* gallium monotelluride (space group P63mc): PET-MAD-S 1.6+D3(BJ) (machine-learned potential) formation energy -0.44 eV per atom; vs measured: GaTe (C2/m): formation enthalpy -78.8 kJ/mol (298 K, calorimetry)
* Ge3SeSn2Te4 (space group Cm): MS2 (remark: doubtful: it includes the strain energy of another functional's geometry) formation energy -0.16 eV per atom
* HfO6PbSr2 (space group I4/m): PBE formation energy -2.54 eV per atom
* cubic Laves phase Mn2Zr: PBE formation energy -0.23 eV per atom; vs measured: Mn2Zr (P63/mmc): formation enthalpy -66.6 kJ/mol (high-temperature drop calorimetry)
* L12 Ag3Au: PBEsol formation energy -0.04 eV per atom
* ZrGeSi2S8 (space group I-4): LDA (remark: doubtful: it includes the strain energy of another functional's geometry) formation energy -0.85 eV per atom
* Nb4Si5W (space group R-3m): PBE formation energy -0.07 eV per atom
* Ru2CoPtAl4 (space group Cmmm): LDA (remark: doubtful: it includes the strain energy of another functional's geometry) formation energy -0.76 eV per atom